Calculations on a neutral Ta vacancy in TaNb4TiC3 (Cm) (36-atom cell) with DFT-PBEsol yield a DOS within ~0.4 eV of EF of 0.533 states/eV per atom.
With DFT-r2SCAN, we obtain for the Co_{Fe} defect in SnMnFe2N (P4/mmm, tetragonal) (1 in every 12 substituted) (remark: doubtful) a substitution energy of -0.05 eV.
With r²SCAN-L, we obtain for Ta5S8 (C2/m, monoclinic) a calculated VBM–CBM gap of 0.00 eV.
With DFT-r2SCAN, we obtain for a (100) slab of RhAsTe (Pca21, orthorhombic) (9.2-Å-thick slab) a surface energy γ of 0.92 J/m².
Calculations on the Ni_{Pd} defect in InAgPdRh (F-43m, cubic) (1 in every 8 substituted) with DFT-r2SCAN yield a length of lattice vector a of 6.370 Å, a mean distance between the dopant and its 8 nearest neighbours of 2.715 Å and an atomic volume change ΔΩ/Ω0 of -0.750 %.
Calculations on a neutral Se-on-Bi antisite (6-fold site) in Bi4Se2S (R-3m) (28-atom cell, from the pure elements) with vdW-DF2 (remark: doubtful: it includes the strain energy of another functional's geometry) yield a defect formation energy of 1.44 eV.
Calculations on Ge3AsO4F3 (R3, rhombohedral) with DFT-HSE06 yield a photon energy at which the absorption coefficient reaches 10 μm⁻¹ of 5.233 eV, a reflectance at 589 nm of 8.722 %, a n(589 nm) of 1.838, an extinction coefficient at 589 nm of 0.000, a n(193 nm) of 2.090 and an extinction coefficient at 193 nm of 1.137.
With optB88-vdW, we obtain for Sc7ZrSi (Fmm2, orthorhombic) (remark: doubtful: it includes the strain energy of another functional's geometry) an E_mix (ref. Sc8Si and Zr8Si, both I4/mmm) of -1.138 meV per atom.
Calculations on the V_{O}[0] defect (site 1 of 2) in La2RbCsO4 (P-6m2, hexagonal) (32 atoms per supercell) with DFT-HSE06 yield a calculated width of the largest electronic gap close to EF of 3.447 eV, a calculated energy of the lowest unoccupied state relative to the highest occupied state of 0.418 eV, a total spin magnetic moment of the cell of 0.000 μ_B and a highest spin magnetic moment among all atomic sites of 0.000 μ_B.
Calculations on a (010) slab of Ga2CaSr2Ge2 (Immm, orthorhombic) (4.6-Å-thick slab) with DFT-PBEsol yield a workfunction of 2.73 eV.
With DFT-PBEsol, we obtain for the V_{As}[0] defect in AuInAs2 (C2/m, monoclinic) (36-atom host supercell, chemical potentials taken from the elemental phases) a defect formation energy of 1.92 eV.
With r²SCAN+SOC, we obtain for Ti substituting for V (site 1 of 2) in V3Mo5 (P4/mmm) (1 in 12) a DOS within ~0.4 eV of EF of 0.630 states/eV per atom.
Calculations on a (110) slab of AlNaSe2 (I-42d, tetragonal) (9.4-Å-thick slab) with DFT-PBEsol (remark: doubtful: this method may have relaxed the cell to another structure than the given one) yield a surface energy γ of 0.42 J/m².
With r²SCAN+rVV10, we obtain for MgPdGa (I4mm) a calculated VBM–CBM gap of 0.00 eV.
Calculations on the Sb_{Bi} defect in bismuth vanadium tetraoxide (C2, monoclinic) (1 in every 4 substituted) with DFT-HSE06 yield a length of lattice vector a of 7.936 Å, a unit-cell parameter b of 5.802 Å, a lattice parameter c of 5.330 Å, a mean distance between the dopant and its 4 nearest neighbours of 2.094 Å and an atomic volume change ΔΩ/Ω0 of 2.170 %.
Calculations on Ag2Nb (P6/mmm, hexagonal) with PBEsol+DMFT yield a calculated VBM–CBM gap of 0.00 eV.
With DFT-PBEsol, we obtain for a (11-20) slab of PbSrSe2 (R-3m, rhombohedral) (8.7-Å-thick slab) a surface energy γ of 0.53 J/m².
With DFT-PBEsol, we obtain for In2BaS2Se2 (Cccm, orthorhombic) a calculated width of the largest electronic gap close to EF of 1.965 eV and a calculated energy of the lowest unoccupied state relative to the highest occupied state of 1.965 eV.
With DFT-HSE06, we obtain for Al8RuFe3Ti4 (P-43m, cubic) an E_f of -0.23 eV atom⁻¹.
Calculations on a (100) surface slab of VNa2KO4 (film thickness ~14 Å, plane indexed on the ordered lattice, S replacing the outermost O atoms) with HSE12 yield a CBM depth below vacuum of 3.70 eV.
Calculations on the K_{Na} defect (site 4 of 4) in MgNa4Ge2Se6 (C2, monoclinic) (1 in every 8 substituted) with DFT-HSE06 (remark: doubtful: it includes the strain energy of another functional's geometry) yield a substitution energy of 0.03 eV.
With vdW-DF3-opt1, we obtain for a (11-20) slab of In3Te2 (R-3m, rhombohedral) (6.5-Å-thick slab) a DOS within ~0.2 eV of EF of 0.326 states/eV per atom.
With DFT-PBEsol, we obtain for a (11-20) slab of Sr2SbBr (R-3m, rhombohedral) (11.9-Å-thick slab) a CBM depth below vacuum of 3.04 eV.
With PET-OMAD-S+D3(BJ) (machine-learned potential), we obtain for Pb2KC2O6F (P63/mmc, hexagonal) an atomic volume of 13.5 Å³ per atom. Experimentally, Pb2KC2O6F (P63/mmc) has a volume of 14.12 Å³/atom (296 K, diffraction).